When CdTiTeO6 in P312 is calculated with B3LYP, the cell volume per atom is 12.7 A^3/atom. When rhombohedral Ta2BeNb3 in R-3m is calculated with mBEEF, the cell volume per atom is 16.4 A^3/atom. We ran vdW-DF3-opt2 on monoclinic LiSeS7 in Cm and found that its cell volume per atom is 21.0 A^3/atom. We ran PBEsol on SnSi2 in I41/amd (-2.25% biaxial strain in the (001) plane) and found that its cell volume per atom is 23.8 A^3/atom. When TiO2(B) in C2/m is calculated with PBEsol, the cell volume per atom is 11.8 A^3/atom. As measured, TiO2 (P42/mnm) has a volume of 10.39 Å³/atom (diffraction). When rhombohedral MgTe (magnesium telluride) in R3m is calculated with LDA, the cell volume per atom is 32.3 A^3/atom. When MgTe (P63mc) is measured, the volume is 33.00 Å³/atom (diffraction). We ran N12 on tetragonal Sc2ZrZnN in P4/mmm and found that its cell volume per atom is 16.6 A^3/atom. When rhombohedral Cd2AlBiO6 in R3 is calculated with HSE06, the cell volume per atom is 12.4 A^3/atom. When tetragonal Rh2PdZn3 in P4/mmm (-0.5% equibiaxial strain in (100)) is calculated with vdW-DF2, the cell volume per atom is 15.3 A^3/atom. We ran SG4 on rhombohedral InSbO3 in R3m (at 1.5 gigapascals) and found that its cell volume per atom is 15.4 A^3/atom. We ran rev-vdW-DF2 on hexagonal Mn2Ge in P63/mmc and found that its cell volume per atom is 12.5 A^3/atom. We ran PBEsol on rhombohedral Li2Zn3Al in R-3m and found that its cell volume per atom is 15.6 A^3/atom.